First-principles data

Formula & Symmetry & System & measured & Theory & Remark & Result \\
\hline
CF$_4$ & C2/c & - & volume = 13.28 Å³/atom (diffraction) & HSE06+D3 & - & volume 13.4 Å³/atom \\
LaCuGa$_3$ & I4mm & +2% uniaxial strain parallel to [110] & unstrained LaCuGa3 (I4mm): band gap = 0 eV (a metal, no gap) & WC & - & computed band gap 0.00 eV \\
Rb2AsSiH & P21/m & - & - & DFT-r2SCAN & - & transverse speed of sound in a polycrystal 1.554 km/s; elastic Debye temperature 171.8 K \\
Mg$_2$SnO$_4$ & Cmc2$_1$ & - & - & DFT-HSE06 & - & computed smallest direct gap 4.470 eV \\
RbLiHgTe$_2$ & I-4m2 & - & - & DFT-PBEsol & - & energy of formation -0.76 eV/atom \\
Ca$_3$MgMo$_4$O$_{16}$ & C2 & - & - & DFT-PBEsol & - & volume 12.2 Å³/atom \\
AlZn$_2$SbO$_6$ & R3 & - & - & MACE-MPA-0 (machine-learned potential) & - & volume 10.5 Å³/atom \\
SrAg2SnS3Se & P2 & - & - & DFT-r2SCAN & - & onset of strong absorption (10 per μm) 2.402 eV; reflectance at 589 nm 26.03 %; refractive index at 589 nm 3.072; extinction coefficient at 589 nm 0.174; refractive index at 193 nm 2.076; extinction coefficient at 193 nm 1.775 \\
Mo$_3$Ni$_2$AgAl$_{15}$ & Cm & - & - & DFT-HSE06 & doubtful: the cell isn't fully relaxed & energy of formation -0.09 eV/atom \\
Nb2MoWS6Se2 & P1 & -3% biaxial strain in the (001) plane & - & rev-vdW-DF2 & - & volume 18.1 Å³/atom \\
Ti$_6$Al$_2$O & Fm-3m & - & - & DFT-r2SCAN & - & bulk modulus 142 GPa \\
Pb$_4$BiSbBr$_2$ & P-1 & - & - & DFT-r2SCAN & - & density 8.000 g/cm³; mean distance to the nearest neighbour 3.179 Å; lattice constant a 9.140 Å; lattice constant b 9.165 Å; lattice constant c 9.171 Å \\
LaHgGa & P63/mmc & - & - & DFT-PBEsol & - & volume 24.4 Å³/atom \\
W2TiS2Se4 & P3m1 & -3.6% uniaxial strain along [11-20] & - & PBEsol+DMFT & - & largest lasting moment of a d shell in the paramagnet 0.070 μB; largest instantaneous moment of a d shell 1.468 μB; mass enhancement of the quasiparticles 1.044 \\
Na$_2$In$_2$S$_3$Te & C2 & - & - & DFT-PBEsol & - & bulk modulus 25 GPa \\
MnO & Cm & under 2 GPa & - & PBEsol+DMFT & - & largest lasting moment of a d shell in the paramagnet 4.802 μB; largest instantaneous moment of a d shell 4.822 μB \\